Calculated properties

## Ba2SrCaU4Pt8 (space group Cmm2)
r2SCAN results
max. atomic moment: 2.21 Bohr magnetons
μ0M: 0.00 T
magnitude of the spin polarization at the Fermi level: 0.00 %
magnetic energy difference ΔE = E_other − EFM (lowest-energy other order): -16 meV per magnetic atom

## Co7Ge2 (space group Cmcm)
r2SCAN results
G: 62 GPa
Young's modulus E: 168 GPa

## GeNbSe (space group C2/m), (20-1) surface
r2SCAN+rVV10 results
workfunction: 4.92 eV

## LiHgGaS3 (space group Cc), (201) slab
r2SCAN results
specific surface energy: 0.49 J/m2

## LuAsO4 (space group I41/amd), interstitial H
the study of a defect (r2SCAN, against HSE06's band edges) results
defect formation energy E_f (EF at midgap, most favorable chemical potentials): 0.86 eV

## MgCd4Se5 (space group I-4), (210) slab
r2SCAN+rVV10 results
specific surface energy: 0.51 J/m2

## Ca2ZnGe2O7 (space group P-421m)
r2SCAN results
G: 18 GPa
Young's modulus E: 51 GPa

## AgCd2GaTe4 (space group I-42m)
r2SCAN+rVV10 results
mean atomic volume: 32.3 Å³ per atom

## V2Ag6C (space group R-3m)
r2SCAN results
energy above the lowest-energy combination of other phases: 69 meV atom⁻¹
atomisation energy per atom: 3.91 eV per atom
density of states at the Fermi level: 0.42 per eV per atom

## Pt3Te (space group I4/mmm)
r2SCAN+rVV10 results
mean atomic volume: 19.2 Å³ per atom

## MnAl2B (space group Pmmm)
r2SCAN results
bulk modulus B: 94 GPa

## Mo4Ni6AlSi (space group R-3m)
r2SCAN results
remark: the magnetic order is undecided
max. atomic moment: 0.34 Bohr magnetons
μ0M: 0.18 T
magnitude of the spin polarization at the Fermi level: 3 %
magnetic energy difference ΔE = E_other − EFM (lowest-energy other order): 0.0 meV per magnetic atom

## β-gallium(II) sulfide
rev-vdW-DF2 results
theoretical E_gap: 1.49 eV
measured: band gap = 2.53 eV (beta polytype, hexagonal, 300 K, photomodulated reflectance)

## ThTa4S8 (space group P63/mmc)
HSE06 results
theoretical E_gap: 0.99 eV

## B2C3N6 (space group R-3c)
r2SCAN results
electron effective mass: 0.41 m_e

## aluminium sulfide (space group R-3c)
HSE06+D3 results
formation energy per atom: -1.25 eV per atom
measured: Al2S3 (P61): formation enthalpy = -724 kJ/mol (single crystal, 298 K)

## Ge9Sb2 (space group Pmma)
r2SCAN results
net magnetic moment μ: 0.00 μ_B/atom

## scandium niobate (space group I-4m2)
r2SCAN results
formation energy per atom: -3.33 eV per atom

## BiScO4 (space group P4/m)
HSE06 results
mean atomic volume: 16.0 Å³ per atom

## NaTlCu12Al16Th2O48 (space group Cmmm)
r2SCAN results
bulk modulus B: 230 GPa

## MnW6O12 (space group R-3)
HSE06 results
theoretical minimum direct energy gap: 2.15 eV

## Nb5S2 (space group I4/mmm)
r2SCAN+D4 results
net magnetic moment μ: 0.00 μ_B/atom

## Ru2TaIn (space group Fm-3m)
HSE06 results
theoretical E_gap: 0.40 eV

## Co5Pt4 (space group P4/mmm)
r2SCAN results
mean atomic volume: 13.1 Å³ per atom

## B2 potassium iodide
r2SCAN+rVV10 results
bulk modulus B: 17 GPa
measured: bulk modulus = 24.2 GPa (8-coordinate, high-pressure phase)

## L12 Pd3Pb
r2SCAN results
theoretical E_gap: 0.00 eV

## Cd2ZnBeTe4 (space group Pc)
PBEsol results
mean atomic volume: 29.0 Å³ per atom

## Lu2WO6 (space group P2/c)
r2SCAN+U results
mean atomic volume: 11.9 Å³ per atom
measured: volume = 11.96 Å³/atom (300 K, diffraction)

## Ga3AlO6 (space group P2/c)
HSE06 results
theoretical minimum direct energy gap: 4.63 eV
theoretical band gap with SOC: 4.61 eV
density: 5.42 g/cm³
energy above the lowest-energy combination of other phases: 2 meV atom⁻¹
measured: Al0.5Ga1.5O3 (alloy, monoclinic beta, C2/m): band gap = 5.15 eV (film, XPS energy loss onset)

## 2H-germanium, (0001) slab
r2SCAN results
specific surface energy: 1.35 J/m2
measured: Ge (Fd-3m): surface energy = 1.06 J/m² ({111} implied)

## Na3HI2 (space group Cmcm), non-spin-polarized
r2SCAN+rVV10 results
theoretical E_gap: 4.45 eV

## La2YB3O9 (space group C2/c)
an estimate of Ce³⁺'s light (PBEsol ΔSCF and a learned potential's force constants, scaled to measurement) results
predicted energy of the 5d–4f luminescence of Ce³⁺: 3.36 eV